Task: estimate the GGA-PBEsol result for Fe6Co2PdPtNi6 (space group Fmm2).
Answer: mean atomic volume 11.3 A^3/atom

Q: What does r²SCAN+D3(BJ)+SOC give for W3Mo2Ge2Si8 (space group C2/m)?
A: The mean atomic volume is 13.5 A^3/atom.

Q: What does r²SCAN give for MgCdSSe (space group Cm)?
A: The mean atomic volume is 25.7 A^3/atom.

Q: What does GGA-PBEsol give for V3Ni2Ir (space group C2/m)?
A: The mean atomic volume is 12.1 A^3/atom.

Q: What does PET-OMAD-S (machine-learned potential) give for TaNbPd4 (space group Cmmm)?
A: The mean atomic volume is 15.5 A^3/atom.

Q: What does HSE give for Ba12Al2Zn (space group I4/m)?
A: The mean atomic volume is 52.9 A^3/atom.

Q: What does GGA-PBEsol give for LaIrGe (space group P63/mmc)?
A: The mean atomic volume is 21.7 A^3/atom.

Task: estimate the r²SCAN result for Tl2Te3 (space group C2/c).
Answer: mean atomic volume 34.8 A^3/atom
When Tl2Te3 (Cc) is measured, the volume is 32.91 Å³/atom (diffraction).

Q: What does GGA-PBEsol give for MnFeNiGa (space group F-43m)?
A: The mean atomic volume is 11.4 A^3/atom.

Q: What does MACE-MPA-0 (machine-learned potential) give for Cu2CdSiS2Se2 (space group Fmm2)?
A: The mean atomic volume is 21.4 A^3/atom.

Task: estimate the r²SCAN result for SrAg3Ga2 (space group C2/m).
Answer: mean atomic volume 21.4 A^3/atom

Q: What does GGA-PBEsol give for CsGaBiH (space group P3m1)?
A: The mean atomic volume is 29.0 A^3/atom.

Q: What does r²SCAN give for BaCaCuO3 (space group C2/m)?
A: The mean atomic volume is 14.6 A^3/atom.

Task: estimate the r²SCAN result for Cd2SnGeP3As (space group P1).
Answer: mean atomic volume 24.7 A^3/atom

Q: What does HSE give for Mg2ZrTiO6 (space group P21/c)?
A: The mean atomic volume is 10.6 A^3/atom.

Q: What does GGA-PBEsol give for AgCuIn2Se2Te2 (space group C2)?
A: The mean atomic volume is 28.4 A^3/atom.